Calculated properties

Within r²SCAN, AgCo in R-3m is found to have a net moment of 0.93 μB per atom.
cubic rubidium hexafluoromanganate(IV) ((111) in-plane biaxial strain of +1.6%) was studied in LDA, where its net moment equals 0.33 μB per atom.
FeLi2Te2 in P-4m2 ((001) in-plane biaxial strain of +1%) was studied in GGA-PBE (remark: not the ground state), where its net moment equals 0.80 μB per atom.
Fe6AlAsN2 in I-42m was studied in HSE, where its net moment equals 0.62 μB per atom.
Ru2FePtO6 in Cmmm was studied in PBE+U, where its net moment equals 0.00 μB per atom.
Within r²SCAN, NiFeB2 in Amm2 (under +2.25% shear between [001] and [010]) is found to have a net moment of 0.35 μB per atom.
Within r²SCAN, NdOCl in P4/nmm is found to have a net moment of 1.00 μB per atom.
PtCo in Pm-3m was studied in GGA-PBEsol, where its net moment equals 1.13 μB per atom. Experimentally, PtCo (P4/mmm) has a saturation moment per atom of 1.2 μB (magnetization).
A sheet of TiBr3 (on the lattice of TiCl3) was studied in r²SCAN, where its net moment equals 0.25 μB per atom.
SnRuPb2O6 in P4/mmm was studied in GGA-PBEsol, where its net moment equals 0.13 μB per atom.
NbVO4 in P-4m2 (keeping the LuNbO4 lattice) was studied in GGA-PBEsol, where its net moment equals 0.33 μB per atom.
Ca2LaMn3O7 in Pmmm was studied in r²SCAN, where its net moment equals 0.00 μB per atom.
Within PW91+U, FeSrCO2 in P4/mmm (uniaxial strain ∥ [001]: -1.5%) is found to have a net moment of 0.41 μB per atom.
VSi3C4 in P3m1 (keeping the NbSi3C4 lattice) was studied in GGA-PBEsol, where its net moment equals 0.08 μB per atom.
Within GGA-PBE, dicobalt germanide in Pnma (ε = -2.25% along [100], all other strain components zero) is found to have a net moment of 0.36 μB per atom.
Co3LuB2 in P6/mmm (keeping the ScCo3B2 lattice) was studied in LDA, where its net moment equals 0.00 μB per atom.